[MS2] L12 Fe3Ni, at the lattice parameters of Fe3Pt (remark: doubtful: the cells may be in different spin or electronic states, so their differences needn't come from the stated change): net magnetization = 2.14 μB per atom
[DFT (LDA)] CuInSn2O6 (space group Pmm2, no. 25): net magnetization = 0.03 μB per atom
[DFT-PBEsol] Bi2FeAlO6 (space group R-3, no. 148), (0001) in-plane biaxial strain of +2%: net magnetization = 0.50 μB per atom
[DFT-r2SCAN] YVO4 (space group I41/amd): net magnetization = 0.00 μB per atom
[DFT-PBEsol] CuAlCr4S8 (space group F-43m), +1.5% biaxial strain in the (001) plane: net magnetization = 0.86 μB per atom
[DFT-r2SCAN] Tl2Cr4O9 (space group P-3c1, no. 165): net magnetization = 0.80 μB per atom
[DFT-PBE] MnFeCo3Ni3 (space group P-4m2, no. 115), (001) in-plane biaxial strain of +1%: net magnetization = 1.49 μB per atom
[WC] TiCo2 (space group P63/mmc, no. 194): net magnetization = 0.20 μB per atom
[PBE+U] VAs3O9 (space group Cc, no. 9): net magnetization = 0.00 μB per atom
[DFT (LDA)] tetrataenite (NiFe), (110) in-plane biaxial strain of +2%: net magnetization = 1.47 μB per atom; vs experiment: unstrained Fe0.5Ni0.5 (alloy, Fm-3m): saturation moment per atom 1.65 μB (magnetisation)
[DFT (LDA)] CuGaO2 (space group P3m1), -0.5% biaxial strain in the (0001) plane: net magnetization = 0.00 μB per atom
[rSCAN] CaHgFe4O8 (space group R3m, no. 160): net magnetization = 0.71 μB per atom
[DFT-r2SCAN] La2FeAlO6 (space group Fm-3m, no. 225): net magnetization = 0.28 μB per atom
[BLYP] CuIn2SnO6 (space group P-6m2, no. 187), (0001) in-plane biaxial strain of +1%: net magnetization = 0.00 μB per atom
[DFT (LDA)] MnPS3 (space group C2/m): net magnetization = 0.00 μB per atom
[DFT-PBE] Li2NiW2O8 (space group P-1, no. 2), (010) in-plane biaxial strain of -1%: net magnetization = 0.15 μB per atom
[optB88-vdW] CrSbI (space group P-6m2, no. 187), at the lattice parameters of WSbI: net magnetization = 0.94 μB per atom
[DFT-PBEsol] RhCo (space group R-3m, no. 166): net magnetization = 1.08 μB per atom
[DFT (LDA)] VBrCl (space group Cm), at 2 GPa: net magnetization = 0.00 μB per atom
[DFT-PBEsol] Ba3RhVO7 (space group I4mm, no. 107): net magnetization = 0.02 μB per atom
[PBE+U] K2Bi2Co2O7 (space group C2/m, no. 12): net magnetization = 0.00 μB per atom
[DFT-PBE] Na2CrO2 (space group Immm, no. 71): net magnetization = 0.66 μB per atom
[PBE+D2] olivine LiFePO4 (remark: not the ground state): net magnetization = 0.57 μB per atom; vs experiment: saturation moment per atom 0.6286 μB (orthorhombic olivine, single crystal, in a saturating field, 5 K, pulsed-field magnetization)
[DFT-PBEsol] VS2 (space group Pa-3, no. 205): net magnetization = 0.46 μB per atom